- Co₃Fe₄Rh [#166]: r2SCAN meta-GGA E_form -0.20 eV atom⁻¹
- LaO₃Y [#148]: the RPA on formation and cohesion (on PBEsol's orbitals) formation energy from exact exchange plus RPA correlation (EXX+RPA) -3.65 eV atom⁻¹
- Hg₃STe₂ [#44]: HSEsol atomic volume 30.8 Å³/atom
- F₆NbRb [#148]: DD-r²SCANH with spin-orbit coupling smallest vertical gap relative to the band gap Eg, both from DD-r2SCANH 0.03 eV
- Ni6Ga2B [Fm-3m]: DFT (PBE) net spin moment 0.00 μB/atom
- EuGaPd [#62]: r2SCAN meta-GGA atomic volume 21.0 Å³/atom
- BaLiNbSe₄ [#82]: r²SCANh atomic volume 30.6 Å³/atom
- Na2MgC4 [I-4m2]: r2SCAN meta-GGA net spin moment 0.00 μB/atom
- KPtSb [P63/mmc]: r²SCAN+rVV10 crystallographic density Dx 6.68 g/cm^3, energy relative to the most stable decomposition products 135 meV/atom, energy of cohesion 3.69 eV atom⁻¹, D(EF) 0.74 per eV per atom
- rhombohedral Br₃CsGe: HSE06+D3 E_form -1.23 eV atom⁻¹
- BiCsO₂ [#15]: r²SCANh computed Eg^dir 3.39 eV, computed band gap in the presence of spin-orbit coupling 3.31 eV, crystallographic density Dx 6.37 g/cm^3, energy relative to the most stable decomposition products -17 meV/atom
- Cs₂NaSb₃ [#5]: r2SCAN meta-GGA atomic volume 43.4 Å³/atom
- Al₆GdSc [#225]: r2SCAN meta-GGA atomic volume 18.2 Å³/atom
- AlCs₃F₆ [#167]: r2SCAN meta-GGA atomic volume 21.5 Å³/atom [experimental value: AlCs3F6 (Fm-3m): volume = 20.26 Å³/atom (diffraction)]
- GaNi₃Sb [#187]: r2SCAN meta-GGA E_form -0.31 eV atom⁻¹
- Co₂Y [#194]: r2SCAN meta-GGA atomic volume 15.7 Å³/atom [experimental value: Co2Y (Fd-3m): volume = 15.65 Å³/atom (diffraction)]